Crystal, Space group, Case, Theory, Remark, Result, experimental value
KLaTi2O6, Amm2, -, r2SCANh, -, calculated smallest direct gap 3.348 eV, -
tetragonal pentaerythritol (C5H12O4), -, under 6 GPa, HSE06+D3, -, calculated smallest direct gap 7.219 eV; hole mass (harmonic mean over directions) 1.899 m_e, -
RbAlP, C2/m, +0.8% uniaxial strain along [010], DD-r2SCANH, -, calculated smallest direct gap 1.834 eV, -
Y2SeH4, R-3m, -, r2SCANh, -, calculated smallest direct gap 2.337 eV, -
CaFe2O4-type calcium gallate, -, -, HSE06 hybrid DFT, -, calculated smallest direct gap 5.132 eV, -
Be4CdSe5, P3m1, -, DD-PBE0, -, calculated smallest direct gap 1.894 eV, -
Zn2SnGeN4, Pmn21, (010)-plane biaxial strain: +1.5%, WC, -, calculated smallest direct gap 0.718 eV, -
B2Cl3I3, P-6, -, mBEEF, -, calculated smallest direct gap 3.486 eV, -
Cd2Zn3Se5, I-4m2, +2.4% biaxial strain in the (001) plane, RS-DDH, -, calculated smallest direct gap 1.800 eV, -
As4N6O, Pnnm, keeping the P4N6O lattice, HSE06 hybrid DFT, -, calculated smallest direct gap 3.944 eV; hole mass (harmonic mean over directions) 1.844 m_e, -
Mg3PbZn2S6, P1, -, GW (G₀W₀@r2SCAN), -, calculated smallest direct gap 3.539 eV, -
iron tetraphosphide, C2221, -, HSE12, -, calculated smallest direct gap 2.391 eV; hole mass (harmonic mean over directions) 0.562 m_e, "FeP4 (monoclinic, P21/c): band gap = 0.32 eV (300 K, thermal gap, twice the resistivity activation energy, resistivity vs temperature)"
Au3CuS2, I41/amd, -, GGA-PBEsol, -, calculated smallest direct gap 0.230 eV, -
In7Te10, R32, under 1.5 GPa, HSE06 hybrid DFT, -, calculated smallest direct gap 1.781 eV, -
C6H8B2O4, P-1, (010)-plane biaxial strain: -1.2%, mTASK, -, calculated smallest direct gap 4.471 eV, -
W4SeTe7, Pm, -, TASK, -, calculated smallest direct gap 1.025 eV, -
MgHg3S4, R3m, -, PBEsol+D3, -, calculated smallest direct gap 0.213 eV, -
C8H6N2O2Se4, P-1, -, rVV10, -, calculated smallest direct gap 0.613 eV, -
zinc tin nitride, Pna21, keeping the ZnGeN2 lattice, HSE06@PBE, -, calculated smallest direct gap 1.942 eV, -
silica, P6222, -, GW (G₀W₀@HSE06), -, calculated smallest direct gap 9.551 eV, "SiO2 (P42/mnm): optical gap = 8.75 eV (single crystal, 290 K, optical absorption threshold)"
Th4N2Sb2SO, C222, keeping the Th4N2Bi2SO lattice, sX-LDA, -, calculated smallest direct gap 0.498 eV; median energy of the optical transitions 2.973 eV, -
Al6MoO12, R-3, -, DFT-LDA, -, calculated smallest direct gap 2.638 eV, -
C4H8N2O2S, P-1, -, HISS+SOC, -, calculated smallest direct gap 3.965 eV, -
In4Al2NAs5, P3m1, (0001)-plane biaxial strain: -3%, PBE0, "doubtful: the run may have ended in a false, metastable or unconverged electronic or spin state", calculated smallest direct gap 0.581 eV, -
Mg2Zn3S2Te3, R3m, -, HSE06 hybrid DFT, -, calculated smallest direct gap 1.610 eV, -
C12Cl8N4O2, C2/m, -, r2SCAN+D4, -, calculated smallest direct gap 1.218 eV, -
Hf2SiGeO8, I-4m2, -, HSE06 hybrid DFT, -, calculated smallest direct gap 6.967 eV; hole mass (harmonic mean over directions) 2.661 m_e; median energy of the optical transitions 11.93 eV, -
calcium ferrite-type CaAl2O4, -, (001)-plane biaxial strain: +1.5%, HSE06 hybrid DFT, -, calculated smallest direct gap 6.872 eV, -
Li2TiBr6, P-31m, -, RS-DDH, -, calculated smallest direct gap 2.995 eV, -
Mg2PbZnSe4, Pm, -, GGA-PBEsol, -, calculated smallest direct gap 1.531 eV, -
Hg3Be2S5, R3m, -, rMS-RPBEl, -, calculated smallest direct gap 0.417 eV, -
Sr2Se3, P-1, -, HSE06 hybrid DFT, -, calculated smallest direct gap 1.944 eV, -